First-principles data

1. CdSiO3 (R-3): evGW0@r2SCAN calculated lowest direct band-gap energy E_dir 4.825 eV; vs lab value: CdSiO3 (P21/c): band gap = 5.1 eV (powder, 10 K, synchrotron UV-VUV luminescence excitation edge)
2. ZnAg2GeS4 (Pc, No. 7): r2SCAN mean atomic volume 21.5 Å3/atom
3. Mg4Ra2Se5S (C2, No. 5): PBEsol total (electronic + ionic) dielectric constant 15.4
4. In2K3I5 (I4/mmm, No. 139): PBEsol bulk modulus 14 GPa
5. NdIr2 (Fd-3m): PBEsol net spin moment 0.98 μB per atom; vs lab value: saturation moment per atom = 0.533 μB (MgCu2 type, 0 K)
6. WHfS2Te2 (P3m1, No. 156): LDA average DOS within approximately ±0.2 eV of the Fermi level 0.376 states/eV per atom
7. Sn2Co2Ni (P3m1, No. 156): HSE06 E_form 0.26 eV/atom
8. RbIO3 (Pmn21, No. 31): r2SCAN a-axis length 6.414 Å, lattice parameter b 4.527 Å, c lattice constant 6.443 Å, theoretical density 4.622 g/cm3, mean nearest-neighbour distance 2.073 Å, mean bond length at the Rb site for 12-fold coordination 3.236 Å; vs lab value: RbIO3 (R3m): density = 4.56 g/cm³
9. Al2Sr3As4 (C2/c, No. 15): HSEsol calculated E_gap 1.75 eV
10. BaSnTe (P-6m2): LDA (remark: doubtful: it relaxed to a cell whose proportions differ from the given one's by over 8%) E_form -0.81 eV/atom
11. RbAgZnSe2 (Cmme): r2SCAN direction-averaged hole mass mh (harmonic mean) 0.604 m0
12. ilmenite SnMgO3: PBEsol E_form -2.16 eV/atom